CdHg<sub>5</sub>Te<sub>6</sub> (C2) by GLLB-SC => hole conductivity effective mass (directional harmonic mean) 0.629 m_e
Cu<sub>2</sub>HfSc (P4/mmm), uniaxial strain ∥ [100]: +1% by DFT-r2SCAN => average volume per atom 17.0 Å³ per atom
Al<sub>4</sub>As<sub>3</sub>InP<sub>2</sub> (R3m), +2% strain along [0001], no Poisson relaxation by DFT-PBEsol => calculated E<sub>gap</sub> 0.66 eV
AlInSb<sub>2</sub> (I-42d), (001) plane strained biaxially by +3% by DFT-PBEsol => average volume per atom 32.6 Å³ per atom
Cd2SeTe (R3m), +3% biaxial strain in the (0001) plane, other dimensions held by GLLB-SC => calculated E<sub>gap</sub> 0.81 eV
GeC (P3m1), -4.5% biaxial strain in the (0001) plane, other dimensions held by DFT-r2SCAN (remark: without LO-TO splitting) => highest Γ-point phonon frequency 853 cm⁻¹
CN<sub>4</sub>Ti<sub>4</sub>V (R3m) by MACE-MPA-0 (machine-learned potential) => formation energy per atom -1.49 eV/atom
InSb (P4/mmm) by r²SCAN+rVV10 => average volume per atom 28.4 Å³ per atom [observed: InSb (F-43m): volume 34.12 Å³/atom (diffraction)]
CdF<sub>9</sub>Fe<sub>2</sub>Na (C2/c) by PBE+U => unit-cell parameter a 7.503 Å, b 11.99 Å, c 7.605 Å, lattice angle β of the conventional cell 99.10 °
BrFN<sub>2</sub>Ti<sub>2</sub>, 2D form, in-plane ε<sub>xx</sub> = ε<sub>yy</sub> = +1.5% by DFT-HSE06 (remark: doubtful) => electron affinity 5.65 eV
Ge<sub>2</sub>SiSn (R3m), (0001) plane strained biaxially by +3% by DFT-PBEsol => average volume per atom 26.2 Å³ per atom
AlAs<sub>4</sub>B<sub>3</sub> (P-43m) by rSCAN => average electron effective mass 0.23 m_e
cadmium(II) bromide (CdBr<sub>2</sub>), 2D form by HSE06@PBE => ionization potential 8.05 eV
LiPt<sub>2</sub>Zr (Fm-3m), at p = 6 GPa by SCAN => DOS near E<sub>F</sub> (about ±0.2 eV) 0.404 states/eV per atom, Fermi velocity averaged over the Fermi surface 8.749 10⁵ m/s
AgIn2Sn2 (I4/mmm) by r²SCAN+rVV10 => DOS near E<sub>F</sub> (about ±0.2 eV) 0.389 states/eV per atom
WZn<sub>3</sub> (Pm-3m) by DFT-PBE => DOS near E<sub>F</sub> (about ±0.2 eV) 0.229 states/eV per atom, Fermi velocity averaged over the Fermi surface 5.906 10⁵ m/s, VRH shear modulus G 94.59 GPa, modulus of elasticity (Hill average) 239.2 GPa, C<sub>11</sub> 257.6 GPa, C<sub>12</sub> 125.1 GPa
GaLi<sub>2</sub>SbZn<sub>2</sub> (Pm), (001) plane strained biaxially by -3.6% by SevenNet-l3i5 (machine-learned potential) => strain energy 12.33 meV per atom, ⟨σ<sub>∥</sub>⟩ (tension positive) -3.000 GPa
CN<sub>4</sub>Si<sub>2</sub> (Aea2) by GFN1-xTB (tight binding) => average volume per atom 14.3 Å³ per atom
HfN<sub>5</sub>Zr<sub>4</sub> (R-3m), (0001) plane strained biaxially by +2% by DFT-r2SCAN => DOS near E<sub>F</sub> (about ±0.2 eV) 0.327 states/eV per atom
NbSe<sub>6</sub>Sr<sub>2</sub>Ti (P-3m1) by PET-OMAD-S (machine-learned potential) => average volume per atom 24.0 Å³ per atom
L12 AuCu3 (Pm-3m) by DFT-r2SCAN => average volume per atom 13.0 Å³ per atom [observed: volume 13.08 Å³/atom (diffraction)]
Al<sub>2</sub>Co<sub>6</sub>Fe<sub>3</sub>In (Immm) by MACE-MPA-0 (machine-learned potential) => average volume per atom 12.2 Å³ per atom
Ge<sub>7</sub>Sn (Pmn2<sub>1</sub>) by DFT (LDA) => calculated E<sub>gap</sub> 0.00 eV [observed: Ge7Sn (alloy, Fd-3m): band gap 0.44 eV (film, 295 K, micro-photoluminescence peak of the direct band-edge emission)]
L10 GaMn (P4/mmm) by DFT-PBEsol => total magnetic moment per atom 1.20 μB/atom